DFT results

At the PBEsol level, a (110)-oriented Cu2CdSiS2Se2 surface [Fmm2] (13.9 Å film) shows a theoretical smallest direct gap of 0.626 eV.

At the LDA level, cesium metavanadate (CsVO3) [Pbcm] shows a theoretical smallest direct gap of 3.040 eV.

According to HISS+SOC, a (10-10) film of BaO (about 8 Å thick, with Ca for the outermost Ba) has a theoretical smallest direct gap of 3.525 eV.

At the HISS+SOC level, a (010)-oriented Bi2InS4I surface [C2/m] (9.8 Å film) shows a theoretical smallest direct gap of 1.926 eV.

At the HISS+SOC level, BTO (BaTiO3) [C2/c] shows a theoretical smallest direct gap of 6.670 eV. Experiment gives BaTiO3 (tetragonal, P4mm) a smallest direct gap of 3.05 eV (single crystal, 298 K, from k^2 extrapolation, optical absorption edge).

At the sX-LDA level, YScInN3 [P4/nmm] shows a theoretical smallest direct gap of 1.435 eV.

At the optB88-vdW level, a sheet of WMoSSe3 [P2/m] (2 layers) shows a theoretical smallest direct gap of 1.441 eV.

According to r2SCAN+rVV10, a 2D sheet of PbBi2S4 [R-3m] (2 layers) has a theoretical smallest direct gap of 1.140 eV.

According to HSE06, the (001) surface of YBiO4 [P2/c] (8.2 Å film) has a theoretical smallest direct gap of 2.890 eV.

At the HSE06 level, the (100) surface of CsCuBr3 [I4/mmm] (7.3 Å film) shows a theoretical smallest direct gap of 1.054 eV.

At the HISS+SOC level, YAgSnTe3 [P21/m] shows a theoretical smallest direct gap of 1.612 eV.

According to HSE06+D3, a sheet of ScI3 [R-3] (1 layer) has a theoretical smallest direct gap of 3.454 eV.

At the HSE06 level, the (110) surface of cadmium stannate (Cd2SnO4) [C2/m] (12.5 Å film) shows a theoretical smallest direct gap of 2.253 eV.

According to r2SCAN, a (100)-oriented MgBeSn2As4 surface [I-4] (5.8 Å film) has a theoretical smallest direct gap of 0.716 eV.

At the HSE06 level, the (110) surface of chalcopyrite AgInSe2 [I-42d] (8.6 Å film) shows a theoretical smallest direct gap of 1.986 eV. Experiment gives bulk AgInSe2 (chalcopyrite, I-42d) a band gap of 1.23 eV (100 K, optical absorption).

According to HSE06, a (100)-oriented GaAl2As3 surface [Pmn21] (12.1 Å film) has a theoretical smallest direct gap of 1.952 eV.

According to HISS, a 2D sheet of Mo3S2Se4 [Cm] (1 layer) has a theoretical smallest direct gap of 2.015 eV and a hole mass (harmonic mean over directions) of 0.485 m_e.

According to HSE06, a (010) film of Sr2ScSbO6 (about 11 Å thick, with Se for the outermost O) has a theoretical smallest direct gap of 1.545 eV.

At the HSE06 level, the (010) surface of RbGaP [C2/m] (9.9 Å film) shows a theoretical smallest direct gap of 1.192 eV.

According to N12, the (110) surface of MgHgTe2 [I-42d] (6.8 Å film) has a theoretical smallest direct gap of 1.545 eV.

According to HSEsol, the (100) surface of Ba2CdBi2 [Cmc21] (7.5 Å film) has a theoretical smallest direct gap of 0.696 eV.

According to r2SCAN+D4, a (110)-oriented CuBi3O6 surface [P2/m] (9.5 Å film) has a theoretical smallest direct gap of 0.417 eV.

At the r2SCAN+rVV10 level, MgCdS2 [Pmc21] shows a theoretical smallest direct gap of 2.717 eV.

According to HSE06, a (110)-oriented RbK2H2F surface [I4/mmm] (11.2 Å film) has a theoretical smallest direct gap of 3.762 eV.

According to r2SCAN+D3(BJ), a 2D sheet of γ-indium monoselenide [R3m] (2 layers) has a theoretical smallest direct gap of 1.526 eV. When bulk InSe (rhombohedral, R3m) is measured, the smallest direct gap is 1.35 eV.

According to HSE06, Ga2AlAsSe3 [Cm] has a theoretical smallest direct gap of 1.347 eV.

According to PBEsol, the (110) surface of strontium carbonate (SrCO3) [Ama2] (10.7 Å film) has a theoretical smallest direct gap of 4.422 eV.

At the HSE06 level, a (100)-oriented CsAc2F7 surface [Cmmm] (7.8 Å film) shows a theoretical smallest direct gap of 7.390 eV.

At the HSE06 level, the (100) surface of SrCaTi2O6 [I-42m] (10.8 Å film) shows a theoretical smallest direct gap of 4.030 eV.

According to HSE06, Pb4SSe3 [C2/m] has a theoretical smallest direct gap of 0.805 eV.

At the HSE06 level, lithium zirconate (Li2ZrO3) [Cmmm] shows a theoretical smallest direct gap of 5.841 eV. Experimentally, Li2ZrO3 (C2/c) has a smallest direct gap of 5.5 eV (powder, UV-vis diffuse reflectance).

According to r2SCAN, a (010)-oriented ScNbCo2Sb2 surface [Pmn21] (8.4 Å film) has a theoretical smallest direct gap of 0.191 eV.